Simulation summary

When NaInHfF6 (space group P312) is calculated with DFT (PBEsol), the hole mass (harmonic mean over directions) is 1.607 m_e.
When TiNbO4 (space group I-4m2) (+6.75% shear strain between [100] and [001]) is calculated with SCAN, the magnetic moment is 0.13 μB/atom.
When tetragonal LaVO4 (space group I41/amd) (-1% uniaxial strain along [100]) is calculated with DFT (PBEsol), the electron effective mass is 1.17 m_e.
When VNbTaO6 (space group P42nm) is calculated with SevenNet-l3i5 (machine-learned potential) (remark: not the ground state), the shear modulus (Hill average) is 70.66 GPa, the Young's modulus (Hill average) is 188.7 GPa, the elastic constant C11 is 238.2 GPa, the elastic constant C12 is 174.1 GPa, the elastic constant C13 is 140.4 GPa and the elastic constant C33 is 341.2 GPa.
We ran GFN1-xTB (tight binding) on Ag6Si (space group R-3m) and found that its elastic constant C11 is -41.91 GPa, its elastic constant C12 is 276.6 GPa, its elastic constant C13 is 96.83 GPa, its elastic constant C33 is 148.2 GPa and its elastic constant C44 is -158.6 GPa.
We ran MACE-MPA-0 (machine-learned potential) on AuSnCo6In4 (space group P3m1) and found that its formation energy is 0.20 eV/atom.
When Cs3ReO4 (space group Imm2) is calculated with HSEsol, the computed band gap is 2.87 eV.
When Ga4NP2As (space group P3m1) (P3m1-ordered, unlike-pair fraction 30%) is calculated with GFN1-xTB (tight binding), the energy relative to the P3m1 order with 20% unlike pairs is 2.189 meV/atom.
We ran HSE06+D3(BJ) on HfSe2 (hafnium diselenide) (space group R-3m) and found that its computed band gap is 1.18 eV. Experiment gives HfSe2 (phase not stated) a band gap of 1.13 eV (single crystal, 298 K, indirect, E perpendicular to c, optical transmission).
We ran PET-OMat-S (machine-learned potential) on Pd9CuSn2 (space group P4/mmm) and found that its elastic constant C44 is 66.07 GPa, its Poisson's ratio (Hill average) is 0.373, its longitudinal speed of sound in a polycrystal is 4.282 km/s, its transverse speed of sound in a polycrystal is 1.925 km/s and its elastic Debye temperature is 257.4 K.
We ran hybrid DFT (HSE06) on chalcopyrite magnesium silicon arsenide (space group I-42d) and found that its lattice constant a is 5.911 Å, its lattice constant c is 10.68 Å, its density is 3.600 g/cm³, its mean distance to the nearest neighbour is 2.421 Å, its shortest distance from Si to its first shell of neighbours is 2.356 Å and its longest distance from Si to its first shell of neighbours is 2.356 Å. In the lab, it shows a = 5.908, c = 10.6 Å.
We ran DFT (PBEsol) on Ba2SrFeO6 (space group I4/m) and found that its volume is 14.6 Å³/atom.
When HfZr5O6 (space group P-62m) is calculated with DFT (r2SCAN), the elastic constant C44 is 138.9 GPa, the Poisson's ratio (Hill average) is 0.245, the longitudinal speed of sound in a polycrystal is 6.975 km/s, the transverse speed of sound in a polycrystal is 4.051 km/s and the elastic Debye temperature is 571.8 K.
We ran DFT (PBEsol) on half-Heusler TiNiGe (space group F-43m) (remark: without LO-TO splitting) and found that its highest zone-center phonon is 289 cm-1.
We ran DFT (PBEsol) on Sc2Pd2Pb (space group P4/mbm) ((110)-plane biaxial strain: -3%) and found that its computed band gap is 0.00 eV.
When GdCu2O4 (space group I4_1/a) is calculated with hybrid DFT (HSE06), the density of states within about 0.4 eV of the Fermi level is 0.126 states/eV per atom, the spin polarisation near the Fermi level is 100 % and the largest spin moment on one atom is 6.971 μB.
We ran DFT (r2SCAN) on WVS2Te2 (space group P-6m2) (spin-paired calculation) and found that its density of states within about 0.4 eV of the Fermi level is 0.723 states/eV per atom.
We ran HSE03 on As (arsenic) (space group R-3m) and found that its density of states within about 0.2 eV of the Fermi level is 0.115 states/eV per atom.
We ran PET-OMAD-S (machine-learned potential) on In2Ga4AlAs7 (space group R3m) and found that its volume is 24.3 Å³/atom.
We ran TASK on BeMnTe2 (space group I-42d) and found that its hole mass (harmonic mean over directions) is 0.478 m_e and its largest spin moment on one atom is 4.422 μB.
We ran r2SCAN+D3(BJ) on C12H10I2ZnN2O4 (space group P-1) and found that its volume is 12.0 Å³/atom.
We ran MACE-MPA-0 (machine-learned potential) on NaGaGeSe4 (space group I-4) (lattice parameters set to AgGaGeSe4 values) and found that its bulk modulus is 34 GPa.
We ran PET-OMat-S (machine-learned potential) on Pb2Ti4O9F2 (space group C2/m) ((010)-plane biaxial strain: +2%) and found that its energy relative to the unstrained cell is 4.707 meV/atom and its mean in-plane stress, positive in tension is 2.828 GPa.
We ran optPBE-vdW on In3Al2P5 (space group R3m) (-1% biaxial strain in the (11-20) plane) and found that its hole mass (harmonic mean over directions) is 0.256 m_e.